Calculated properties

| formula | space group | system | theory | remark | result | experiment |
|---|---|---|---|---|---|---|
| cubic Ca3AsSb | Pm-3m | +2.4% [110] uniaxial strain | vdW-DF-C09 | - | cell volume per atom 32.1 Å³/atom | - |
| orthorhombic Mg2Cd4ZnHgTe8 | Imm2 | (001)-plane biaxial strain: +2% | GGA-PBE | - | calculated smallest valence-to-conduction band gap at the same k-point 0.482 eV | - |
| tetragonal SnPb3O4 | I4mm | (001)-plane biaxial strain: +2.4% | GW (G0W0 from PBE) | - | calculated band gap 1.50 eV | - |
| hexagonal TiMoSe4 | P-6m2 | -0.75% [0001] uniaxial strain | GFN1-xTB (tight binding) | doubtful: it relaxed to a cell whose proportions differ from the given one's by over 8% | cell volume per atom 19.7 Å³/atom | - |
| InBN2 | P3m1 | at 4 GPa | HSE06@PBE | - | calculated band gap 1.89 eV | - |
| hexagonal Pd6AlBBi | P-6 | uniaxially strained by -3.6% along [0001], zero transverse strain | GGA-PBEsol | - | mean density of states in a window of roughly ±0.2 eV centred on E_F 0.315 states/eV per atom; strain energy per atom 15.34 meV per atom; uniaxial tensile stress (negative in compression) -9.582 GPa | - |
| monoclinic Al4GeO8 | C2/m | - | r²SCAN | - | cell volume per atom 9.9 Å³/atom | - |
| W2Mo2S3Te5 | Pm | +1.5% uniaxial strain along [100] | r²SCAN+D3(BJ) | - | cell volume per atom 23.2 Å³/atom | - |
| Ge4NH4Br | - | sheet | r²SCAN | doubtful | ionization potential (IP) 4.80 eV | - |
| trigonal BaGeCO | P3m1 | - | GGA-PBEsol | doubtful | heat of formation -0.54 eV atom⁻¹ | - |
| trigonal Eu3STe2 | P-3m1 | - | SevenNet-l3i5 (machine-learned potential) | - | lowest zone-centre optic mode frequency (negative when imaginary) 52.12 1/cm | - |
| ordered In0.75Ga0.25S | - | isolated sheet, at the lattice parameters of In3GaSe4 | HSE06@PBE | - | calculated band gap 2.01 eV | - |
| cubic HfOS | P2_13 | - | r²SCAN | - | ν (Hill average) 0.312; v_L (polycrystal) 5.383 km/s; S-wave velocity of the polycrystalline material 2.812 km/s; θ_D^el 377.4 K | - |
| rhombohedral Ta3WC4 | R-3m | uniaxially strained by +2% along [0001], zero transverse strain | PET-MAD-S 1.6 (machine-learned potential) | - | strain energy per atom 5.351 meV per atom; uniaxial tensile stress (negative in compression) 7.879 GPa | - |
| tetragonal PbTiO3 | - | +1.5% [001] uniaxial strain | GGA-PBEsol | doubtful | c-axis length 4.321 Å | unstrained PbTiO3 (tetragonal perovskite type, P4mm): a = 3.896, c = 4.136 Å |
| half-Heusler NbCoSb | F-43m | - | GGA-PBEsol | - | cell volume per atom 17.1 Å³/atom | - |
| trigonal Ga5InAs6 | P3m1 | - | GFN1-xTB (tight binding) | - | lowest zone-centre optic mode frequency (negative when imaginary) 22.28 1/cm | - |
| orthorhombic CoSe2 | - | - | GGA-PBE | - | magnetic moment 0.14 μB/atom | - |
| trigonal ordered Sn0.5Si0.5C | P3m1 | under biaxial strain of +2.4% in the (0001) plane, other dimensions fixed | HSE | - | calculated smallest valence-to-conduction band gap at the same k-point 2.522 eV | - |
| ScAlN2 | P4/mmm | +2% uniaxial strain along [100] | PET-OMat-S (machine-learned potential) | without LO-TO splitting | maximum zone-center phonon frequency (no LO-TO splitting) 636 1/cm | - |
| AgAlTe2 | I-42d | +2.25% biaxial strain in the (001) plane | GGA-PBE | - | calculated smallest valence-to-conduction band gap at the same k-point 0.969 eV | unstrained AgAlTe2 (chalcopyrite, I-42d): band gap = 2.27 eV (direct) |
| rhombohedral BiFeO3 | R3c | (0001)-plane biaxial strain: +1.5% | rSCAN | not the ground state | mean density of states in a window of roughly ±0.2 eV centred on E_F 0.249 states/eV per atom; spin polarization ratio near the Fermi energy -20.26 %; largest local spin magnetic moment μ_spin 4.093 μ_B | unstrained BiFeO3 (rhombohedrally distorted perovskite, R3c): ordered moment = 4.11 μB (single crystal, for Fe) |
| tetragonal VF2 | P4_2/mnm | (001)-plane biaxial strain: -0.5% | GGA-PBEsol | - | lowest zone-centre optic mode frequency (negative when imaginary) 30.66 1/cm | - |
| monoclinic ordered Cd0.5Hg0.5Cl2 | C2/m | - | PBE+D3(BJ) | - | cell volume per atom 25.5 Å³/atom | - |